Calculated properties

We ran HISS on a (10-10) film of Nb2IrAl3 (roughly 9 angstroms thick, using the ordered phase's crystallographic axes, outermost aluminum atoms replaced by copper) and found that its calculated bandgap is 0.00 eV. We ran DFT-PBEsol on the bct Sn(001) surface in I4/mmm (film thickness 6.7 Å) and found that its calculated bandgap is 0.00 eV. Measurements on bulk Sn (Fd-3m) find a band gap of 0 eV (at an unstated temperature). We ran HISS+SOC on Au2SnBi in Pmmn and found that its calculated bandgap is 0.00 eV. When Ba2ThS6 in P4_2/nmc is calculated with DFT-HSE06, the calculated bandgap is 2.35 eV. As measured, it has a band gap of 2.46 eV (optical measurement).